Calculations on BaCdCs2HgS4 (No. 8) with DFT (r2SCAN) yield a θD^el of 168.8 K.

When CuInS2 (I-42d) is measured, the ionisation energy is 5.05 eV. Calculations on the (100) surface plane of CuInS2 (No. 62) (19.2-Å-thick slab) with PBEsol+D3 yield an ionization potential of 5.73 eV.

Calculations on Si substituting for P (next to 4 Al) in GaAlPSb (P-4m2) (1 in 8) with LAK yield a theoretical largest energy gap near the Fermi level of 1.070 eV and a theoretical E_LUMO − E_HOMO of 0.000 eV.

With hybrid DFT (HSE06), we obtain for the (101) surface plane of AuGaSe2 (No. 84) (4.4-Å-thick slab) an EA of 3.14 eV.

Calculations on a molybdenum substitutional on hafnium in CuHf2Pd (No. 123) (1 out of 16) with r2SCAN+rVV10+SOC (remark: doubtful: it includes the strain energy of another functional's geometry) yield a substitutional energy of 0.90 eV.

With DFT (LDA), we obtain for a (001) film of Pt6Ni2Al (about 8 Å thick (on the ordered crystal's own axes)) a total magnetic moment per atom of 0.00 μB/atom.

With DFT (r2SCAN), we obtain for the (11-20) surface plane of AuPSr (No. 187) (8.6-Å-thick slab) a ⟨dNN⟩ of 2.629 Å, a distance between the top and bottom atomic planes of the slab of 6.645 Å and a minimum distance between any two atoms of 2.379 Å.

When undoped CeO2 (fluorite, Fm-3m) is measured, the band gap is 3.2 eV (single crystal, UV-visible absorption). With optPBE-vdW, we obtain for a sodium substitutional on cerium in ceria (CeO2) (1 out of 16) a theoretical largest energy gap near the Fermi level of 1.618 eV and a theoretical E_LUMO − E_HOMO of 0.000 eV.

With PBEsol+DMFT, we obtain for S5Se3VW3 (No. 156) a largest long-lived d-shell local moment in the paramagnetic state of 0.518 μB and a largest instantaneous d-electron local moment of 1.843 μB.

Calculations on Se5SrY4 (No. 12) with r2SCAN+SOC (remark: doubtful: it includes the strain energy of another functional's geometry) yield an E_f of -2.08 eV/atom.

Calculations on a bromine substitutional on selenium (next to 3 Ta) in a sheet of CSe2TaV (12.5% Br substitution) with DFT (LDA) (remark: doubtful) yield a workfunction of 4.69 eV.

Calculations on a neutral manganese-on-copper antisite defect (4-fold site) in Cu2MnO5 (No. 12) (32-atom host supercell) with DFT (r2SCAN) yield an avg. 1NN radial relaxation around the defect (+ outward, − inward) of -0.003 Å and a largest host-atom relaxation distance of 0.629 Å.